PBEsol run on WMoSi₂C₄ (P3m1), +2% uniaxial strain along [0001] (remark: without LO-TO splitting) finished: highest zone-center phonon = 790 cm-1
BEEF-vdW run on InGaB₂P₄ (Amm2) (remark: without LO-TO splitting) finished: highest zone-center phonon = 650 cm-1
LDA run on zinc telluride (ZnTe) (P4₂/mnm) (remark: without LO-TO splitting) finished: highest zone-center phonon = 211 cm-1 [measured: ZnTe (zinc blende, F-43m): highest zone-centre phonon 177 cm⁻¹ (single crystal, 300 K, off-resonance Raman)]
r2SCAN run on Zn₆S₃Se₂Te (P3m1), +1.5% biaxial strain in the (0001) plane, other dimensions held (remark: without LO-TO splitting) finished: highest zone-center phonon = 322 cm-1
N12 run on LaAgBi2 (P4/nmm) (remark: doubtful: it relaxed to a cell whose proportions differ from the given one's by over 8%; without LO-TO splitting) finished: highest zone-center phonon = 134 cm-1
PBEsol+D4 run on Na2MgSiSe4 (I-42m), on the lattice of Na2CdSiSe4 (remark: without LO-TO splitting) finished: highest zone-center phonon = 407 cm-1
PET-OMat-S (machine-learned potential) run on HfCu₂ (P6/mmm), +0.75% biaxial strain in the (0001) plane (remark: without LO-TO splitting) finished: highest zone-center phonon = 224 cm-1
GFN1-xTB (tight binding) run on Al5P4Sb (Imm2), on the lattice of Ga5P4Sb (remark: without LO-TO splitting) finished: highest zone-center phonon = 377 cm-1
PBEsol run on Zr₂Bi (I4/mmm) (remark: without LO-TO splitting) finished: highest zone-center phonon = 245 cm-1
rVV10 run on Sn₃SSe₅ (R3), +3.6% shear strain between [1-100] and [11-20] (remark: without LO-TO splitting) finished: highest zone-center phonon = 261 cm-1
r2SCAN run on InGa₂Al₃As₄Sb₂ (Cm), +3% uniaxial strain along [100], other dimensions held (remark: without LO-TO splitting) finished: highest zone-center phonon = 345 cm-1
HSE06+D3(BJ) run on cinnabar-type mercuric oxide, +3% biaxial strain in the (11-20) plane (remark: without LO-TO splitting) finished: highest zone-center phonon = 645 cm-1